| Formula | Space group | System | Method | Remark | Result | experimental value |
|---|---|---|---|---|---|---|
| rhombohedral TlYS₂ | #166 | - | r2SCAN meta-GGA | - | cell volume per atom 26 Å³/atom | - |
| CsCl-type MgAg | - | - | GGA-PBEsol | without LO-TO splitting | maximum zone-center phonon frequency (no LO-TO splitting) 210 cm⁻¹ | - |
| Ti₂AlC MAX phase | - | -1.5% biaxial strain parallel to (0001) | GGA-PBEsol | - | DOS within ~0.2 eV of E_F 0.356 states/eV per atom; E(ε) − E(0) 7.071 meV atom⁻¹; mean in-plane stress σ_∥ (positive = tensile) -5.649 GPa | - |
| tetragonal TiTaWAl₅ | #123 | - | r2SCAN+SOC | - | formation enthalpy -0.2 eV per atom | - |
| orthorhombic SiGe | #44 | - | GGA-PBEsol | - | cell volume per atom 22 Å³/atom | - |
| trigonal HgZnS₂ | #156 | - | Stillinger-Weber (force field) | - | cell volume per atom 22 Å³/atom | - |
| KNbO2 | P63/mmc | - | LAK | doubtful: it includes the strain energy of another functional's geometry | formation enthalpy -2.4 eV per atom | - |
| alpha-GeTe | R3m | at 0.5 GPa | GGA-PBEsol | - | incompressibility 47 GPa | GeTe (R3m) at ambient pressure: bulk modulus = 35 GPa (synchrotron powder XRD in a diamond anvil cell) |
| cubic sodium hexafluoroantimonate(V) | #225 | under 6 GPa | DFT-LDA | - | CBM effective mass 0.80 mₑ | - |
| hcp Sc | P63/mmc | - | GGA-PBE | - | cell volume per atom 25 Å³/atom | volume = 24.97 Å³/atom (diffraction) |
| hexagonal Mo₂AsP | #187 | - | GGA-PBEsol | - | single-crystal elastic constant C13 163.9 GPa; single-crystal elastic constant C33 459.1 GPa; single-crystal elastic constant C44 173.6 GPa; Drude ħω_p (rms average over x, y and z) 5.299 eV; unscreened plasma energy in the basal plane 4.929 eV; intraband plasma energy for polarisation parallel to the c axis 5.971 eV | - |
| rhombohedral Ba₂SrAl₃Si₃H₃ | #146 | - | PET-OMAD-S (machine-learned potential) | - | shear sound speed (polycrystalline) 3.174 km s⁻¹; θ_D^el 386.3 K | - |